DFT results

[HSE06@PBE] ordered Hf₀.₇₅Zr₀.₂₅O₂ in P-42m, biaxially strained by -1% in the (001) plane: theoretical band gap = 6.43 eV
[DFT-PBE] YGaP₂ in P3m1: theoretical band gap = 0.69 eV
[DFT-PBE] Ni₃Pd in C2/m: theoretical band gap = 0.00 eV
[PW91] LiCl in P6₃mc, biaxially strained by -2.4% in the (0001) plane: theoretical band gap = 6.16 eV [experiment: unstrained LiCl (NaCl structure, Fm-3m): band gap = 9.5 eV (approximate value)]
[HSEsol] ordered W₀.₅Mo₀.₅S₀.₅Te₁.₅ in P3m1, +2% [11-20] uniaxial strain: theoretical band gap = 0.74 eV
[DFT-HSE06] ZrSnS3Se in P3m1, -3.6% biaxial strain in the (0001) plane, other dimensions held (remark: doubtful: the step to a band edge, which was taken from another method's bands, may not hold here): theoretical band gap = 0.59 eV
[PBE+D3(BJ)] W3MoSe6Te2 in Pm, -1.6% biaxial strain in the (001) plane: theoretical band gap = 0.81 eV
[DFT-PBE] W₇Ta in C2/m: theoretical band gap = 0.00 eV
[DFT-r2SCAN] CoGe in Pm-3m: theoretical band gap = 0.00 eV [experiment: CoGe (P213): band gap = 0 eV (metallic, no gap)]
[DFT (LDA)] ordered Mg₀.₅Zn₀.₅S in Cm: theoretical band gap = 2.53 eV
[GW (G0W0@PBE)] PbCsCl₂Br in P4/mmm: theoretical band gap = 2.71 eV [experiment: PbCsCl2Br (alloy, Pnma): band gap = 2.88 eV]
[r²SCAN+rVV10] Mo₂WTaSe₈ in Pmm2, +3.38% shear, axes [100] and [001]: theoretical band gap = 0.00 eV
[r²SCANh] CdBe₃S₃Se in R3m, lattice fixed to that of Be₃ZnS₃Se: theoretical band gap = 1.69 eV
[LDA+SOC] AlAg in P-6m2, biaxially strained by +1.6% in the (0001) plane: theoretical band gap = 0.00 eV
[GW (G0W0@PBE)] Na₃SbS₄ in I-43m: theoretical band gap = 3.39 eV
[DFT-HSE06] 51R-SiC in R3m: theoretical band gap = 2.89 eV [experiment: SiC (4H, P63mc): band gap = 3.2 eV (scanning tunnelling spectroscopy)]